BaSrS2 (R-3m) was studied in HSE06, where its calculated lowest direct bandgap equals 3.52 eV and its bandgap calculated with spin–orbit coupling (SOC) equals 3.17 eV.
Within HSE06, CaYCuS3 (Pnma) is found to have a calculated lowest direct bandgap of 2.09 eV and a bandgap calculated with spin–orbit coupling (SOC) of 2.09 eV.
Within HSE06, K7Au3O2 (I4/mmm) is found to have a calculated lowest direct bandgap of 1.64 eV, a bandgap calculated with spin–orbit coupling (SOC) of 1.51 eV and a calculated Eg^dir (with SOC) of 1.59 eV.
NaTl2PaBr8 (P2/m) was studied in HSE06, where its calculated lowest direct bandgap equals 2.03 eV, its bandgap calculated with spin–orbit coupling (SOC) equals 1.84 eV and its calculated Eg^dir (with SOC) equals 1.87 eV.
Within HSE06, Li2AgBr3 (Imm2) is found to have a calculated lowest direct bandgap of 4.19 eV and a bandgap calculated with spin–orbit coupling (SOC) of 4.15 eV.
Within HSE06, BaSn3Te4 (Cmmm) is found to have a calculated lowest direct bandgap of 0.68 eV, a bandgap calculated with spin–orbit coupling (SOC) of 0.39 eV and a calculated Eg^dir (with SOC) of 0.44 eV.
Pr2O2Se (P-3m1) was studied in HSE06 (remark: 4f levels left out), where its calculated lowest direct bandgap equals 3.67 eV.
Cs2PaNp3O12 (P-1) was studied in HSE06, where its calculated lowest direct bandgap equals 3.14 eV.
Within HSE06, KMgInCl6 (P-31c) is found to have a calculated lowest direct bandgap of 5.40 eV and a bandgap calculated with spin–orbit coupling (SOC) of 5.39 eV.
Within r2SCAN+rVV10, C14H18Cl2N6O6Pd (P-1) is found to have a calculated lowest direct bandgap of 2.20 eV.
When Sr2PbO4 (Pbam) is measured, the band gap is 1.75 eV (orthorhombic Pbam, powder, 300 K, UV-Vis diffuse reflectance) and the optical gap is 1.75 eV (roughly, at room temperature, by diffuse reflectance, on a powder). Within GW (G0W0 from r2SCAN), Sr2PbO4 (Pbam) is found to have a calculated lowest direct bandgap of 3.07 eV, a Z_VBM of 0.74, a QP weight at the CBM of 0.80, a bandgap calculated with spin–orbit coupling (SOC) of 2.98 eV and a calculated Eg^dir (with SOC) of 3.08 eV.
Within HSE06, Sr2LaBiO6 (C2/m) is found to have a calculated lowest direct bandgap of 3.72 eV, a bandgap calculated with spin–orbit coupling (SOC) of 3.40 eV and a calculated Eg^dir (with SOC) of 3.76 eV.